First-principles data

Formula, Symmetry, Theory, Result, measured
C9H12N4O, P2_1, r²SCAN+rVV10, gap slope with pressure -94.2 meV/GPa; computed gap slope with log volume 1.19 eV; computed least direct gap slope with log volume 1.15 eV; hydrostatic bulk modulus 12.6 GPa, -
BiS2, P2_1, r²SCAN+rVV10, gap slope with pressure -21.8 meV/GPa; computed gap slope with log volume 0.84 eV; computed least direct gap slope with log volume 0.96 eV; hydrostatic bulk modulus 38.6 GPa, "BiS2 (monoclinic high-pressure phase, C2/m): bulk modulus = 35.5 GPa (powder XRD in diamond anvil cell)"
C18H20CuN2O4, P-1, r²SCAN+rVV10, gap slope with pressure -39.8 meV/GPa; computed gap slope with log volume 0.50 eV; computed least direct gap slope with log volume 0.45 eV; hydrostatic bulk modulus 12.7 GPa, -
KCu2VSe4, Ama2, r²SCAN, gap slope with pressure -20.6 meV/GPa; computed gap slope with log volume 0.47 eV; computed least direct gap slope with log volume 0.30 eV; hydrostatic bulk modulus 22.9 GPa, -
Ca3FeN3, Cmcm, r²SCAN, gap slope with pressure -10.0 meV/GPa; computed gap slope with log volume 0.94 eV; computed least direct gap slope with log volume 0.71 eV; log moment slope with log volume 0.25; hydrostatic bulk modulus 93.8 GPa, -
KAlF4, P2_1/m, r²SCAN, gap slope with pressure 113 meV/GPa; computed gap slope with log volume -5.15 eV; computed least direct gap slope with log volume -5.16 eV; hydrostatic bulk modulus 45.7 GPa, -
Pb5(PO4)3F, P6_3/m, r²SCAN, gap slope with pressure 10.2 meV/GPa; computed gap slope with log volume -0.75 eV; computed least direct gap slope with log volume -1.80 eV; hydrostatic bulk modulus 73.4 GPa, -
Cs2FeCl4, I4/mmm, r²SCAN+U+rVV10, gap slope with pressure -14.7 meV/GPa; computed gap slope with log volume 0.34 eV; log moment slope with log volume 0.05; hydrostatic bulk modulus 23.2 GPa, -
CaLaMgTaO6, Pc, r²SCAN, gap slope with pressure 7.4 meV/GPa; computed gap slope with log volume -1.14 eV; computed least direct gap slope with log volume -0.53 eV; hydrostatic bulk modulus 153 GPa, -
C8H18MnN16O6, P-1, r²SCAN+rVV10, gap slope with pressure -186 meV/GPa; computed gap slope with log volume 3.57 eV; computed least direct gap slope with log volume 3.37 eV; log moment slope with log volume -0.01; hydrostatic bulk modulus 19.2 GPa, -
GaPSe2S2, C2, r²SCAN+rVV10, gap slope with pressure -137 meV/GPa; computed gap slope with log volume 3.60 eV; computed least direct gap slope with log volume 0.99 eV; hydrostatic bulk modulus 26.2 GPa, -
CoHPO3·H2O, Pca2_1, r²SCAN+U+rVV10, gap slope with pressure -8.8 meV/GPa; computed gap slope with log volume 0.44 eV; computed least direct gap slope with log volume 0.37 eV; log moment slope with log volume 0.00; hydrostatic bulk modulus 49.9 GPa, -